DFT results

## calcite CaCO3, +0.8% biaxial strain in the (0001) plane
r2SCAN+D4 results
atomic volume: 12.3 Å³/atom
measured: unstrained CaCO3 (R-3c): volume = 12.25 Å³/atom (diffraction)

## Ba2TiSnO6 [P4/mmm], at 5 GPa
rigid-ion Morse (force field) results
atomic volume: 13.0 Å³/atom

## Fe2Co2Ni [C2/m]
SevenNet-0 (machine-learned potential) results
atomic volume: 11.1 Å³/atom

## Sn2CdSeTe2 [P3m1]
PET-OMat-S (machine-learned potential) results
atomic volume: 30.1 Å³/atom

## Au3Ag3In2Sn [P3m1]
vdW-DF-cx results
atomic volume: 22.5 Å³/atom

## Ag2In2AsF [P4mm], at 10 GPa
PET-OMAD-S (machine-learned potential) results
atomic volume: 17.5 Å³/atom

## Cr3PdSi6 [C2/m]
GGA-PBE results
atomic volume: 14.5 Å³/atom

## perovskite KMgF3 [Pm-3m]
GGA-PBEsol results
atomic volume: 12.7 Å³/atom
measured: volume = 12.70 Å³/atom (diffraction)

## SrBi2O6 [P-31m], -3% uniaxial strain along [0001]
GGA-PBEsol results
atomic volume: 15.7 Å³/atom
measured: unstrained SrBi2O6 (P-31m): volume = 15.77 Å³/atom (diffraction)

## galena (PbS) [Fm-3m], +1.5% biaxial strain in the (001) plane
GGA-PBE results
atomic volume: 27.7 Å³/atom
measured: unstrained PbS (Fm-3m): volume = 26.06 Å³/atom (250 K, diffraction)

## BiNbTe4 [P2_1/m], at 2 GPa
rev-vdW-DF2 results
atomic volume: 29.7 Å³/atom

## Co6Cu [R-3m], -1% biaxial strain in the (0001) plane
GGA-PBEsol results
atomic volume: 10.4 Å³/atom